{"formula": "ZnCd5SSe5", "sg": "#156", "xc": "WC", "remark": "doubtful: it includes the strain energy of another functional's geometry", "formation energy per atom [eV atom⁻¹]": -0.56}
{"formula": "intermetallic CoNi2Ag3In6", "sg": "#6", "xc": "DFT-r2SCAN", "formation energy per atom [eV atom⁻¹]": 0.01}
{"formula": "lithium zinc oxide Li10Zn4O9", "sg": "#137", "case": "+0.5% equibiaxial strain in (001)", "xc": "r²SCAN+D3(BJ)-ATM", "atomic volume [Å³ per atom]": 9.3}
{"formula": "intermetallic Co3Pt2", "sg": "#164", "case": "same cell size and shape as Co3Ni2", "xc": "DFT (LDA)", "net magnetization [μB per atom]": 0.00}
{"formula": "intermetallic FePt3Pd12", "sg": "#123", "xc": "DFT-PBEsol", "electronic density of states near the Fermi level (within about 0.4 eV) [states/eV per atom]": 1.422, "spin polarization near the Fermi level [%]": -7.86, "maximum site-projected spin moment [Bohr magnetons]": 3.260}
{"formula": "tin platinum sulfide SnPt3S8", "sg": "#164", "case": "same cell size and shape as SnPt3Se8", "xc": "HSE06+D3(BJ)", "computed band gap Eg [eV]": 1.08}
{"formula": "Al2In2Li4Se3S5", "sg": "#1", "case": "+0.5% equibiaxial strain in (100)", "xc": "DFT-PBEsol", "E_strained − E_unstrained [meV/atom]": 0.221, "mean in-plane stress (negative in compression) [GPa]": 0.402}
{"formula": "O", "sg": "C2/m", "case": "at 4.5 GPa", "xc": "RS-DDH", "computed band gap Eg [eV]": 1.90}
{"formula": "strontium gallium arsenide Sr3Ga2As4", "sg": "#12", "xc": "DFT-PBEsol", "formation energy per atom [eV atom⁻¹]": -0.82}
{"formula": "magnesium cadmium zinc selenide MgCdZnSe3", "sg": "#186", "xc": "DFT-r2SCAN", "electron effective mass m* [m_e]": 0.14}
{"formula": "intermetallic TaCoNi", "sg": "#63", "xc": "HISS", "atomic volume [Å³ per atom]": 12.5}
{"formula": "intermetallic Ti2Cu3Ni", "sg": "#65", "case": "same cell size and shape as Ti2Cu3Al", "xc": "BLYP", "electronic density of states near the Fermi level (within about 0.2 eV) [states/eV per atom]": 0.965, "spin polarization near the Fermi level [%]": 19.19, "maximum site-projected spin moment [Bohr magnetons]": 0.659}
{"formula": "UAsS", "sg": "#129", "xc": "DFT-HSE06", "net magnetization [μB per atom]": 0.92, "experimental value": "saturation moment per atom = 0.39 μB (4.2 K, spontaneous moment from easy-axis magnetisation)"}
{"formula": "hafnium chromium nitride Hf2CrN", "sg": "#194", "xc": "PET-OMat-S (machine-learned potential)", "remark": "not the ground state", "formation energy per atom [eV atom⁻¹]": -0.69}
{"formula": "Ga2In2PSb3", "sg": "#156", "case": "at a pressure of 4 GPa", "xc": "PET-OMAD-S (machine-learned potential)", "atomic volume [Å³ per atom]": 27.2}
{"formula": "calcium iron bismuth oxide CaFeBi2O6", "sg": "#146", "xc": "DFT-HSE06", "maximum site-projected spin moment [Bohr magnetons]": 1.992}
{"formula": "In2ZnGeO6", "sg": "#146", "xc": "sX-LDA", "computed band gap Eg [eV]": 3.60}
{"formula": "ScTiCu2", "sg": "P4/mmm", "xc": "PET-OMat-S (machine-learned potential)", "bulk modulus [GPa]": 101}
{"formula": "B2 indium monophosphide", "xc": "DFT-PBEsol", "formation energy per atom [eV atom⁻¹]": 0.31, "experimental value": "InP (F-43m): formation enthalpy = -88.7 kJ/mol (298 K)"}
{"formula": "barium monoselenide", "sg": "#194", "xc": "BEEF-vdW", "computed band gap Eg [eV]": 1.84, "experimental value": "BaSe (Fm-3m): band gap = 3.58 eV"}
{"formula": "Pb3WS4Se4", "sg": "#160", "xc": "DFT-r2SCAN", "median optical excitation energy [eV]": 2.268}
{"formula": "titanium indium carbide Ti8InC4", "sg": "#87", "xc": "DFT-r2SCAN", "formation energy per atom [eV atom⁻¹]": -0.80}
{"formula": "CsGeSbI6", "sg": "P-31m", "xc": "DFT-HSE06", "ΔE relative to the P312 configuration [meV/atom]": 59.76}
{"formula": "Sr2CuO2Cl2", "sg": "I4/mmm", "case": "+3% uniaxial strain along [110]", "xc": "revTPSS", "electronic density of states near the Fermi level (within about 0.2 eV) [states/eV per atom]": 0.131}
{"formula": "yttrium vanadium iridium antimonide YVIr2Sb2", "sg": "#31", "xc": "DFT-HSE06", "atomic volume [Å³ per atom]": 20.5}
{"formula": "lanthanum yttrium arsenide LaY5As6", "sg": "#12", "xc": "DFT-PBEsol", "formation energy per atom [eV atom⁻¹]": -1.57}
{"formula": "LiCd2AlSe4", "sg": "I-4", "xc": "rSCAN", "computed Eg (direct) [eV]": 2.163}
{"formula": "intermetallic WMn4", "sg": "#87", "xc": "BEEF-vdW", "net magnetization [μB per atom]": 0.98}
{"formula": "cobalt iron bismuth oxide CoFeBi2O8", "sg": "#65", "case": "ε_biax = +2.25% in the (100) plane, all other strains zero", "xc": "DFT-HSE06", "maximum site-projected spin moment [Bohr magnetons]": 2.455}
{"formula": "intermetallic CoPt5", "sg": "#12", "xc": "PET-OMat-S (machine-learned potential)", "formation energy per atom [eV atom⁻¹]": -0.05}
{"formula": "InAlZnS2Te2", "sg": "#5", "xc": "DFT-r2SCAN", "shortest Zn–neighbor distance in the first coordination shell [Å]": 2.377, "longest center-to-vertex distance in the Zn coordination polyhedron [Å]": 2.653}
{"formula": "C20H16Br2", "sg": "#2", "case": "at a pressure of 1.5 GPa", "xc": "r²SCAN+D3(BJ)", "electron effective mass m* [m_e]": 1.31}